Simulation summary

PBEsol gives δ-AuSn in P63/mmc (+1% uniaxial strain along [11-20], other dimensions held) a density of states within about 0.2 eV of the Fermi energy of 0.323 states/eV per atom, a Fermi-surface average of vF of 11.37 10⁵ m/s, a direction-averaged Drude plasma frequency of 7.329 eV, a ⟨ρλ⟩ (orientational average) of 10.95 10⁻¹⁶ Ω m², a strain energy Es of 0.727 meV atom⁻¹ and a σ (uniaxial, tension positive) of 1.054 GPa. optPBE-vdW predicts that α-SnS in Pnma (+2% uniaxial strain along [001]) has a strain energy Es of 0.478 meV atom⁻¹ and a σ (uniaxial, tension positive) of 0.299 GPa. HSE12 predicts that alpha-diplatinum silicide has a lowest optical phonon frequency at Γ (imaginary shown as negative) of 143.2 cm⁻¹. PBEsol gives monoclinic InGaB2As3Sb in Cm, No. 8 a lowest optical phonon frequency at Γ (imaginary shown as negative) of 28.50 cm⁻¹. PBEsol+DMFT predicts that tetragonal FeCo2In4 in I4/mmm, No. 139 has a largest lasting magnetic moment of any d shell in the paramagnetic regime of 1.160 Bohr magnetons, a largest instantaneous d-electron local moment of 2.064 Bohr magnetons and a QP mass enhancement of 2.031. HISS predicts that monoclinic Pd4InGaAl4 in C2/m, No. 12 (at 6 GPa) has a cell volume per atom of 16.0 Å³ per atom. r2SCAN gives La2AuSb in P4/mmm a cell volume per atom of 28.9 Å³ per atom. LDA predicts that trigonal rubidium silicide in P3m1, No. 156 has a cell volume per atom of 34.4 Å³ per atom. When RbSi (P-43n) is measured, the volume is 34.66 Å³/atom (293 K, diffraction). GFN1-xTB (tight binding) gives cubic boron arsenide in F-43m, No. 216 (+2% uniaxial strain along [001]) a cell volume per atom of 13.2 Å³ per atom. Experiment gives unstrained BAs (F-43m) a volume of 13.63 Å³/atom (diffraction). HSE06 predicts that BaCd2AuZn in I4mm (on the lattice of BaMg2AuZn) has a density of states within about 0.2 eV of the Fermi energy of 0.518 states/eV per atom. PBEsol+SOC gives orthorhombic CrNi5 in Cmmm, No. 65 a magnetic moment per atom of 0.25 μB per atom. PBEsol predicts that tetragonal Sr3Sc2O6 in I4/mmm, No. 139 (-2.4% biaxial strain in the (001) plane) has a cell volume per atom of 14.3 Å³ per atom. PBEsol gives tetragonal GaAl4N5 in I4/m, No. 87 a K0 of 257 GPa. OFR2 gives tetragonal Hf4SnPbAs6 in I-42m, No. 121 (-0.8% biaxial strain in the (100) plane) (remark: doubtful) a density of states within about 0.4 eV of the Fermi energy of 0.386 states/eV per atom. PBEsol predicts that orthorhombic MgPt5 in Cmmm, No. 65 has a density of states within about 0.2 eV of the Fermi energy of 0.825 states/eV per atom, a Voigt–Reuss–Hill shear modulus of 94.73 GPa, a VRH-averaged elastic modulus E of 250.6 GPa, a Poisson's ratio νH in the Hill approximation of 0.323, a polycrystalline longitudinal sound velocity of 4.423 km/s and a transverse wave speed cT in a polycrystalline solid of 2.264 km/s. PET-OMat-S (machine-learned potential) gives tetragonal Zr2Pt2GaSb in I-42d, No. 122 a ΔHf of -1.00 eV/atom. PBEsol gives hexagonal RbCsIn2Se4 in P-6m2, No. 187 a ΔHf of -0.83 eV/atom. SevenNet-0 (machine-learned potential) predicts that tetragonal PdAl4Si in I41/amd, No. 141 (remark: without LO-TO splitting) has an ω_max(Γ) of 313 cm⁻¹. r2SCAN+D3(BJ)-ATM gives orthorhombic K2Li2SnTe4 in Fmm2, No. 42 (+2.4% biaxial strain in the (001) plane) an average electronic part of the relative permittivity of 5.556 and an orientationally averaged refractive index in the long-wavelength limit of 2.357. HSE06 gives rhombohedral manganese in R-3m, No. 166 (at 10 GPa) a calculated band gap Eg of 0.00 eV. Experiment gives Mn (phase not stated) at ambient pressure a band gap of 0 eV (a metal, no gap). BEEF-vdW gives hexagonal AgBeAs in P63/mmc, No. 194 (remark: without LO-TO splitting) an ω_max(Γ) of 575 cm⁻¹. r2SCAN predicts that monoclinic yttrium monosilicide in P21/m, No. 11 has a cell volume per atom of 21.7 Å³ per atom. MACE-MPA-0+D3(BJ) (machine-learned potential) predicts that Cs4KCuO2Te in P4/mmm has a ΔHf of -1.10 eV/atom. MACE-MPA-0 (machine-learned potential) predicts that monoclinic RbKAuAs in P21/m, No. 11 (-2.25% biaxial strain in the (010) plane, other dimensions held) has a strain energy Es of 6.217 meV atom⁻¹ and a mean in-plane normal stress in the tension-positive convention of -1.453 GPa.